Simulation summary

crystal, symmetry, method, average volume per atom [Å³ per atom], experimental value
TiO2, Pnma, PET-OMAD-S (machine-learned potential), 16.5, TiO2 (P42/mnm): volume 10.41 Å³/atom (diffraction)
cubic caesium lead chloride, Pm-3m, PET-OMAD-S (machine-learned potential), 35.4, volume 35.22 Å³/atom (diffraction)
CoCrSi2, P2_1, MACE-MPA-0 (machine-learned potential), 11.6, -
L10 PdNi, -, MEAM (force field), 13.1, -
Rb3Au3Sb2, R-3m, DFT (PBEsol), 32.1, volume 32.49 Å³/atom (diffraction)
Ga4Sb3As, P-43m, DFT (PBE), 28.4, -
rhombohedral diantimony triselenide, -, PBE+D3(BJ), 26.2, Sb2Se3 (Pnma): volume 26.92 Å³/atom (diffraction)
Li2Zn2AsP, P-4m2, DFT (PBEsol), 16.1, -
SnSb2Te4, R-3m, rev-vdW-DF2, 32.6, volume 31.94 Å³/atom (diffraction)
Au2CuSn, P4mm, MS2, 17.1, -
Pb4TeSSe2, I4/mmm, MACE-MPA-0 (machine-learned potential), 31.0, -
vacancy-ordered double perovskite rubidium hexachlorostannate(IV), -, r2SCAN+D3(BJ)-ATM, 28.4, volume 28.94 Å³/atom (diffraction)